Computed values

Crystal & Symmetry & Case & Theory & Remark & Result & measured \\
\hline
Pb3Cd2Se5 & C2/m & (010) surface, 9.0 Å film & r2SCAN & - & surface energy 0.27 J/m2 & - \\
rock-salt NaBr & Fm-3m & (001) surface, 14.8 Å film & PBE & - & calculated band gap 4.28 eV & bulk NaBr (rock-salt, Fm-3m): band gap 7.5 eV (approximate) \\
hexagonal Al2SSe & P-6m2 & neutral Se monovacancy, 32-atom cell, chemical potentials of the pure elements & r2SCAN+D3(BJ) & doubtful: it includes the strain energy of another functional's geometry & formation energy 3.42 eV & - \\
orthorhombic Ta2O5 (tantalum pentoxide) & Pmmn & (010) surface, 6.6 Å thick layer & r2SCAN & - & ionization potential 5.90 eV & - \\
trigonal AlIn2P3 & P3m1 & - & PBEsol & - & lattice constant a 4.056 Å; lattice constant c 9.942 Å & - \\
marcasite-type RuAs2 & Pnnm & Ir substituting for Ru, 1 in 8 & PBE & - & calculated widest gap near the Fermi level 0.405 eV; calculated gap between filled and empty levels 0.000 eV & undoped RuAs2 (Pnnm): band gap 0.69 eV (powder, temperature-dependent resistivity) \\
ZnRh2O4 & Fd-3m & - & SevenNet-l3i5 (machine-learned potential) & - & volume 11.6 Å³/atom & volume 11.12 Å³/atom (diffraction) \\
Pb3SnSeTe3 & P4/mmm & Bi substituting for Pb (next to 1 Se and 5 Te), 1 in 12 & PBE & doubtful & substitution energy 0.64 eV & - \\
monoclinic Si4TaTi & C2 & substitutional Ga on the Si site (site 4 of 4), substitution level 1/20 & PBEsol & - & density of states within about 0.4 eV of the Fermi level 0.381 states/eV per atom & - \\
α-lithium oxide (111) surface & - & 8.0 Å thick layer & rigid-ion Morse (force field) & - & surface energy 0.65 J/m2 & - \\
GeBrI & P3m1 & sheet, 1 layer & LDA & doubtful & electron affinity 3.84 eV & - \\
rhombohedral AlGaN2 (11-20) surface & R-3m & 4.4 Å thick layer & PBE & doubtful: it includes the strain energy of another functional's geometry & surface energy 2.55 J/m2 & - \\
PbSnS2 & Amm2 & (010) surface, 4.1 Å film & HSE06@PBE & - & electron affinity 3.40 eV & - \\
BaYbPBr & R3m & - & PBE & - & bulk modulus 31 GPa & - \\
orthorhombic AlAsGa2Sb2 (010) surface & Imm2 & 8.5 Å thick layer & PBEsol & - & calculated band gap 0.63 eV & - \\
monoclinic GaIn3S2Se2 & Pm & - & PET-OMat-S+D3(BJ) (machine-learned potential) & - & volume 26.5 Å³/atom & - \\